| crystal | symmetry | system | method | remark | result | measured |
|---|---|---|---|---|---|---|
| CdTiSb2 | P3m1 | - | PBE | - | average Fermi velocity 2.095 10⁵ m/s | - |
| orthorhombic CoPtSi2 | Pmm2, orthorhombic | - | PBEsol | - | average Fermi velocity 3.429 10⁵ m/s | - |
| hexagonal Rh | P63/mmc, hexagonal | - | PBEsol | doubtful | average Fermi velocity 4.240 10⁵ m/s | - |
| cubic ZrIn3 | Pm-3m, cubic | - | PBEsol | doubtful | average Fermi velocity 6.049 10⁵ m/s | - |
| tetragonal CoRuAl2 | P4/mmm, tetragonal | - | r²SCAN | doubtful | average Fermi velocity 4.605 10⁵ m/s | - |
| orthorhombic Ru3Ir | Pmm2, orthorhombic | - | revTPSS | doubtful | average Fermi velocity 5.280 10⁵ m/s | - |
| orthorhombic MoAl | Cmmm, orthorhombic | uniaxial strain ∥ [100]: +1.5% | PBEsol | doubtful | average Fermi velocity 6.085 10⁵ m/s; energy difference ΔE with respect to the unstrained lattice 2.083 meV/atom | - |
| L12 PdAu3 | Pm-3m | - | LDA | - | average Fermi velocity 8.497 10⁵ m/s | - |
| Cu3Au-type PtCu3 | - | - | PBEsol | doubtful | average Fermi velocity 5.849 10⁵ m/s | - |
| rhombohedral CuIn | R-3m, rhombohedral | - | PBEsol | doubtful | average Fermi velocity 11.14 10⁵ m/s | - |
| hexagonal TaN | P63mc, hexagonal | - | r²SCAN | doubtful | average Fermi velocity 2.592 10⁵ m/s | - |
| trigonal CuScO2 | P3m1, trigonal | same cell size and shape as CuGaO2 | LDA | - | average Fermi velocity 1.520 10⁵ m/s | - |
| Heusler TiFe2Sn | - | (001) in-plane biaxial strain of -1.5% | LDA | - | average Fermi velocity 1.949 10⁵ m/s; energy difference ΔE with respect to the unstrained lattice 7.345 meV/atom; mean biaxial stress (tension positive) -6.299 GPa | - |
| cubic CrFeCoZn | F-43m, cubic | - | PBEsol | - | average Fermi velocity 1.085 10⁵ m/s; spin polarization around the Fermi energy 38.41 %; maximum site-projected spin moment 2.530 Bohr magnetons | - |
| hexagonal AuZn3 | P-6m2, hexagonal | - | WC | doubtful | average Fermi velocity 11.32 10⁵ m/s | - |
| NiAl | P63/mmc | - | WC | doubtful | average Fermi velocity 5.861 10⁵ m/s | - |
| cubic ZnAl | Fd-3m, cubic | - | rSCAN | - | average Fermi velocity 13.66 10⁵ m/s | - |
| L11 NiCu | - | - | revPBE | - | average Fermi velocity 3.326 10⁵ m/s; maximum site-projected spin moment 0.140 Bohr magnetons | - |
| cubic AgSn | Pm-3m, cubic | - | LDA | doubtful | average Fermi velocity 11.62 10⁵ m/s | - |
| MnCo3 | P4/mmm | +2% biaxial strain in the (001) plane | PBEsol | - | average Fermi velocity 1.955 10⁵ m/s; spin polarization around the Fermi energy -47.67 %; maximum site-projected spin moment 2.987 Bohr magnetons; energy difference ΔE with respect to the unstrained lattice 5.940 meV/atom; mean biaxial stress (tension positive) 4.254 GPa | unstrained Co0.75Mn0.25 (alloy, Fm-3m): ordered moment = 0.6 μB (for Co, average moment) |
| hexagonal close-packed Zn | - | - | PBE | - | average Fermi velocity 14.06 10⁵ m/s | - |
| cubic As | Pm-3m, cubic | - | LDA | - | average Fermi velocity 16.33 10⁵ m/s | - |
| L10 AuCu | P4/mmm, tetragonal | (001) in-plane biaxial strain of -1% | LDA | doubtful | average Fermi velocity 10.49 10⁵ m/s; energy difference ΔE with respect to the unstrained lattice 1.497 meV/atom | - |
| rock-salt NiH | - | - | PBEsol | - | average Fermi velocity 4.326 10⁵ m/s; G_VRH 78.41 GPa; Young's modulus E in the Hill approximation 210.9 GPa; elastic modulus C11 320.7 GPa; elastic modulus C12 178.9 GPa; elastic modulus C44 83.87 GPa | - |